DFT results

Task: estimate the HSE06 result for Mg₂O₃Zn [#9].
Answer: theoretical smallest direct gap 4.160 eV

Task: estimate the HSE06 result for LuNaSSe [#166].
Answer: theoretical smallest direct gap 3.486 eV

Task: estimate the HSE06 result for Si4C3Ge [I-42m] (+1.6% uniaxial strain along [001], other dimensions held).
Answer: theoretical smallest direct gap 0.906 eV

Q: What does SCAN give for B₂O₄Zn [#15]?
A: The theoretical smallest direct gap is 5.333 eV.

Task: estimate the HSE06 result for Li2BaTe2 [I4/mmm].
Answer: theoretical smallest direct gap 2.046 eV

Task: estimate the r2SCANh result for CdHgMg4S6 [P3m1].
Answer: theoretical smallest direct gap 2.152 eV

Task: estimate the PBEsol result for Ag2Al2SSe3 [C2].
Answer: theoretical smallest direct gap 1.290 eV

Q: What does optB88-vdW+U give for ZrTiO4 [Pc]?
A: The theoretical smallest direct gap is 3.463 eV.
In the lab, ZrTiO4 (alloy, Pbcn) shows a band gap of 3.65 eV (diffuse reflectance at room temperature).

Task: estimate the HSE06 result for GaIn₃N₄ [#115].
Answer: theoretical smallest direct gap 0.896 eV

Q: What does HSE06 give for Ge₅Si₃ [#160] (+1.2% [112̄0] uniaxial strain)?
A: The theoretical smallest direct gap is 1.188 eV, the energy relative to the unstrained structure is 1.484 meV atom⁻¹ and the uniaxial normal stress (compression negative) is 1.809 GPa.

Task: estimate the HSE06 result for CaF₂ [#225] (under +1.12% shear between [001] and [110]).
Answer: theoretical smallest direct gap 9.710 eV
In experiments on unstrained CaF2 (Fm-3m), the smallest direct gap is 12.1 eV (far-UV reflectance).

Q: What does HSE06 give for Al₂As₄In₅P₃ [#160] (under +4.5% shear between [11̄00] and [0001])?
A: The theoretical smallest direct gap is 1.026 eV, the energy relative to the unstrained structure is 5.153 meV atom⁻¹ and the shear stress σs is 1.444 GPa.

Task: estimate the r²SCAN result for CdS₄Zn₃ [#115] (in the CdZn₃Se₄ lattice).
Answer: theoretical smallest direct gap 1.716 eV
In experiments on Cd0.25Zn0.75S (alloy, P63mc), the band gap is 3.2 eV (film, optical absorption).

Q: What does HSE06 give for AgF₆PbRb [#149]?
A: The theoretical smallest direct gap is 3.399 eV, the isotropic shear modulus μ (Hill approximation) is 7.12 GPa, the Young's modulus (Voigt–Reuss–Hill average) is 18.98 GPa, the c11 is 37.71 GPa, the c12 is 24.96 GPa and the c13 is 12.62 GPa.

Task: estimate the HSE06 result for As₃Ga₃InSb [#6] (in the InGa₃P₃Sb lattice).
Answer: theoretical smallest direct gap 0.553 eV

Q: What does PBEsol+SOC give for BaBi₂Sr₂ [#164] (in the BaSr₂Sb₂ lattice)?
A: The theoretical smallest direct gap is 0.666 eV.

Q: What does HSE06 give for NaGaIn2F6 [R-3m]?
A: The theoretical smallest direct gap is 4.186 eV and the directional harmonic mean hole mass ⟨1/mh*⟩⁻¹ is 1.816 m₀.

Task: estimate the HSE06 result for GeO₈SiZr₂ [#119] (+1% isotropic strain within the (110) plane).
Answer: theoretical smallest direct gap 6.650 eV

Q: What does SOGGA give for BiBr₃Cl₃HgNa [#1]?
A: The theoretical smallest direct gap is 3.036 eV.

Q: What does B3LYP give for O₅Sc₂Sr₂ [#123]?
A: The theoretical smallest direct gap is 3.870 eV.

Q: What does HSE06 give for In₂S₃ [#60]?
A: The theoretical smallest direct gap is 1.494 eV.
In experiments on In2S3 (β, I41/amd), the smallest direct gap is 2.03 eV (300 K, optical).

Q: What does DD-r2SCANH+SOC give for InS₃Sb [#36] (in the InAsS₃ lattice)?
A: The theoretical smallest direct gap is 1.821 eV.

Q: What does HSE06 give for Ag₂CdGeSe₃Te [#8]?
A: The theoretical smallest direct gap is 0.709 eV and the directional harmonic mean hole mass ⟨1/mh*⟩⁻¹ is 0.233 m₀.

Task: estimate the DSH result for Cl₄CuY [#82].
Answer: theoretical smallest direct gap 6.980 eV

Task: estimate the r²SCAN result for Hg₃S₂Se [#15] (in the Pb₃S₂Se lattice).
Answer: theoretical smallest direct gap 0.455 eV

Q: What does r²SCAN give for CdHg₄S₅ [#160] (in the Hg₄ZnS₅ lattice) (remark: doubtful: the gap is so narrow that the bands may be crossed or inverted)?
A: The theoretical smallest direct gap is 0.100 eV.

Task: estimate the LDA result for As₂BaO₈Ti [#147].
Answer: theoretical smallest direct gap 3.096 eV

Q: What does HSE06 give for Al₃CuGaInO₈ [#160]?
A: The theoretical smallest direct gap is 1.461 eV.

Q: What does evGW0@r2SCAN give for CaCu₂Se₄Si [#121] (remark: doubtful: the k-mesh, or the interpolation on it, may be too coarse)?
A: The theoretical smallest direct gap is 2.178 eV.

Task: estimate the GW (G0W0 from HSE06) result for FGaMoO₄ [#129] (at 4 GPa).
Answer: theoretical smallest direct gap 6.128 eV

Q: What does HSE06 give for BaSn₂Te₃ [#164] (in the SrSn₂Te₃ lattice)?
A: The theoretical smallest direct gap is 1.058 eV.

Q: What does HSE06 give for Ag₂Cl₆PbSr [#148]?
A: The theoretical smallest direct gap is 4.899 eV.